LiBiO₃ (R3̄c, rhombohedral) | SevenNet-0 (machine-learned potential) | cell volume per atom: 12.7 Å3/atom
GaSe (P6̄m2, hexagonal) | r²SCAN+D3(BJ) | formation enthalpy: -0.68 eV atom⁻¹ [measured: formation enthalpy -159 kJ/mol (298 K)]
Al₃NP₂ (P3m1, trigonal), (0001) in-plane biaxial strain of -3% | SevenNet-l3i5+D3(BJ) (machine-learned potential) | E_strained − E_unstrained: 14.53 meV/atom | average in-plane stress (σ_xx + σ_yy)/2 (tensile > 0): -4.811 GPa
TaN (P-62m), +1.5% biaxial strain in the (10-10) plane | PET-OMat-S (machine-learned potential) | E_strained − E_unstrained: 9.661 meV/atom | average in-plane stress (σ_xx + σ_yy)/2 (tensile > 0): 8.733 GPa
rock-salt CdS (Fm-3m) | GGA-PBE (remark: without LO-TO splitting) | maximum zone-center phonon frequency (no LO-TO splitting): 121 cm^-1 [measured: CdS (F-43m): highest zone-centre phonon 246 cm⁻¹ (film, 4.1 nm, 100 K, in situ resonant Raman)]
BeZn₃Te₄ (Cm, monoclinic), +2% uniaxial strain parallel to [001] | GGA-PBE | a: 14.86 angstrom | unit-cell parameter b: 8.506 angstrom | unit-cell edge length c: 7.555 angstrom | D_calc: 5.312 g/cm^3 | average nearest-neighbor distance: 2.566 angstrom | shortest Zn–X distance (X in the first shell): 2.653 angstrom
Eu₂Rh₅Si₄ (Fmmm, orthorhombic) | PBE+U | formation enthalpy: -0.86 eV atom⁻¹
ZrTe₂ (P3̄m1, trigonal) | PBE+D3(BJ) | bulk elastic modulus: 34 GPa
Hf2Ti2NbN5 (R3m), +1% biaxial strain in the (0001) plane | GGA-PBE | cell volume per atom: 10.8 Å3/atom
trigonal Te | PBE+D3(BJ) (remark: without LO-TO splitting) | maximum zone-center phonon frequency (no LO-TO splitting): 127 cm^-1 [measured: highest zone-centre phonon 141 cm⁻¹ (Raman at room temperature)]
beta-Ge₃N₄, (0001) in-plane biaxial strain of +1.5% | GGA-PBEsol | a: 8.178 angstrom | unit-cell edge length c: 3.065 angstrom | D_calc: 5.125 g/cm^3 | average nearest-neighbor distance: 1.848 angstrom | shortest N–X distance (X in the first shell): 1.847 angstrom | longest N–neighbour distance in the first coordination sphere: 1.869 angstrom [measured: unstrained Ge3N4 (phase not stated): density 5.25 g/cm³ (300 K); unstrained Ge3N4 (β, P63/m): a = 8.028, c = 3.077 Å]
NaAuBr₂ (R3̄m, rhombohedral), under 1 GPa pressure | HSE06@PBE | calculated E_g^dir: 2.054 eV